DFT results

[r2SCAN with spin-orbit coupling] Tl2HgTiSe4 [I-42m]: valley splitting Δv of the valence band edge at the r²SCAN level = 0.000 meV
[r2SCAN+rVV10] AgIrP₂Se₆ [P3̄1c, #163]: formation energy from the elements = -0.20 eV atom⁻¹
[DFT-r2SCAN] SrGe2 [P-3m1]: net magnetization = 0.00 Bohr magnetons per atom
[DFT-r2SCAN] BeMoO₄ (beryllium molybdate) [F4̄3m, #216]: net magnetization = 0.00 Bohr magnetons per atom
[DFT-PBE] GeHfS [P4/nmm, #129]: ρ = 8.90 g/cm³, energy relative to competing phases = -26 meV/atom, cohesion energy = 5.45 eV atom⁻¹, total DOS at the Fermi energy = 0.16 per eV per atom [experimental value: density = 9.09 g/cm³ (tetragonal, X-ray density)]
[DFT-r2SCAN] cubic perovskite CrF₃Rb: formation energy from the elements = -2.86 eV atom⁻¹
[DFT-r2SCAN] K₂LiSb₂Sc [P4̄m2, #115]: ρ = 3.25 g/cm³, energy relative to competing phases = -49 meV/atom, cohesion energy = 2.93 eV atom⁻¹
[DFT-PBE] C₂CrMn₅ [Pmn2₁, #31]: formation energy from the elements = -0.07 eV atom⁻¹
[DFT-PBE] S₂TlY [R3̄m, #166]: calculated electronic band gap = 1.52 eV
[DFT-r2SCAN] BaCeO₃ (barium cerate) [R3̄, #148]: ρ = 5.84 g/cm³, energy relative to competing phases = 69 meV/atom, cohesion energy = 6.27 eV atom⁻¹ [experimental value: BaCeO3 (tetragonal perovskite): density = 6.363 g/cm³ (theoretical density)]
[DFT-r2SCAN] La₃MnP₃Se [R3m, #160]: shear elastic modulus = 31 GPa, E-modulus = 80 GPa
[DFT-r2SCAN] InY [P4/mmm, #123]: largest local moment = 0.21 Bohr magnetons, magnetization = 0.00 T, Fermi-level spin polarization magnitude = 0.0 %, E(lowest non-FM order) − E(FM) = -6 meV per magnetic atom
[DFT-r2SCAN] CuFe₂NaSTe₃ [Cm, #8]: formation energy from the elements = -0.39 eV atom⁻¹
[r2SCAN+U+rVV10] Br₉Cs₃V₂ [P6₃/mmc, #194]: ρ = 4.44 g/cm³, energy relative to competing phases = -45 meV/atom
[DFT-r2SCAN] AlLiO₄Si [C222₁, #20]: average volume per atom = 11.5 Å³/atom [experimental value: AlLiO4Si (Pna21): volume = 11.54 Å³/atom (diffraction)]
[DFT-PBE] SnO (tin monoxide) [Pca2₁, #29]: net magnetization = 0.00 Bohr magnetons per atom
[optB86b-vdW] HO₂Tm [Pmn2₁, #31] (remark: 4f moments left out): net magnetization = 0.00 Bohr magnetons per atom
[r2SCAN+rVV10] As₂Na₂Zr [I4₁/acd, #142], NSP calculation: formation energy from the elements = -0.71 eV atom⁻¹
[DFT-r2SCAN] H₇IrKTl [Cm, #8]: average volume per atom = 14.5 Å³/atom
[DFT (LDA)] ZnSc2Se4 [Fd-3m], compare: mixture: DFT-LDA atomic volume = 22.37 Å³/atom, E_form calculated within the LDA = -1.419 eV atom⁻¹
[r2SCAN+rVV10] Al2O2ClF [Pmmn]: average volume per atom = 12.1 Å³/atom
[r2SCAN+rVV10] YAlCl6 [Cc]: net magnetization = 0.00 Bohr magnetons per atom
[r2SCANh] Cu(OH)F (copper hydroxyfluoride) [P2₁/c, #14]: calculated electronic band gap = 2.68 eV
[DFT-HSE06] HgK₂SnTe₄ [I4̄2m, #121]: formation energy from the elements = -0.67 eV atom⁻¹
[DFT-r2SCAN] MoO₆VZn₂ [R3, #146]: largest local moment = 1.43 Bohr magnetons, magnetization = 0.34 T, Fermi-level spin polarization magnitude = 100 %, E(lowest non-FM order) − E(FM) = 21 meV per magnetic atom
[DFT-r2SCAN] LuVB4 [P6/mmm]: average volume per atom = 9.3 Å³/atom
[DFT-r2SCAN] As₂MnPdSr [P4/mmm, #123]: net magnetization = 0.00 Bohr magnetons per atom
[DFT-r2SCAN] MgO₄Ta₂ [Pnnm, #58]: shear elastic modulus = 131 GPa, E-modulus = 320 GPa
[DFT (LDA)] Ir₃RhS₆ [R3, #146], compare: mixture: DFT-LDA atomic volume = 15.74 Å³/atom, E_form calculated within the LDA = -0.546 eV atom⁻¹
[DFT-HSE06] AuLi₃O₃ [P4₂/mnm, #136]: calculated Eg (direct) = 3.81 eV
[a study of an altermagnet's splitting in HSE06 (with r2SCAN's k-mesh correction)] BaNiO₂ [Fdd2, #43] (remark: from a coarse k-mesh): average altermagnetic spin splitting (HSE06) = 0.073 eV
[DFT-r2SCAN] LiPO₃ (lithium metaphosphate) [P4₁22, #91]: ρ = 2.14 g/cm³, energy relative to competing phases = 28 meV/atom, cohesion energy = 5.12 eV atom⁻¹ [experimental value: LiPO3 (phase not stated): density = 2.461 g/cm³]